First-principles data

At the PBEsol level, L10 NiPt shows a net magnetization of 0.5 μB/atom. Experiment gives Ni0.5Pt0.5 (alloy, Fm-3m) a saturation moment per atom of 0.22 μB (average moment per atom).

According to PBE, N substituting for O (site 10 of 12) in WMo3O12 (Pm) (8.33% N) has a theoretical gap between the highest occupied and lowest unoccupied levels of 0.000 eV.